According to r2SCAN, C54 RuAl2 (uniaxial strain ∥ [010]: +3.6%) has a calculated band gap of 0.16 eV. Measurements on unstrained RuAl2 (Fddd) find a band gap of 0.3 eV (polycrystal, 95% dense, Arrhenius fit of resistivity above 500 K).

According to WC, Cu2NiSn in P4/mmm (uniaxial strain ∥ [110]: -4.5%) has a volume per atom of 13.1 Å3/atom. Measurements on unstrained Cu2NiSn (Fm-3m) find a volume of 13.26 Å³/atom (diffraction).

At the PBEsol level, Pd5Au in P4/mmm shows a B_0 of 200 GPa.

At the PBEsol level, Au8Zn2Al in C2/m (biaxial ε_∥ = -2%, (100) plane) shows a volume per atom of 16.2 Å3/atom.

According to GAM, PdNi5Te6Se2 in R3m (biaxial ε_∥ = +1%, (0001) plane) has a density of states N(E) averaged over approximately E_F ± 0.4 eV of 0.646 states/eV per atom.

At the r2SCAN+SOC level, HfRh4In2Si in P4/mmm (biaxial ε_∥ = +2%, (001) plane) shows a density of states N(E) averaged over approximately E_F ± 0.2 eV of 0.570 states/eV per atom and an average in-plane stress (tensile positive) of 3.201 GPa.

According to r2SCAN, C18H8N4O2 in C2/m (under 1 GPa) has a reciprocal of the direction-averaged inverse hole effective mass of 1.768 m_e.

According to r2SCAN, Nb5B6 in Cmmm (uniaxial strain ∥ [010]: +1.5%) has a density of states N(E) averaged over approximately E_F ± 0.4 eV of 0.284 states/eV per atom, an elastic strain energy of 3.544 meV/atom and an applied uniaxial stress (σ > 0 for tension) of 6.990 GPa.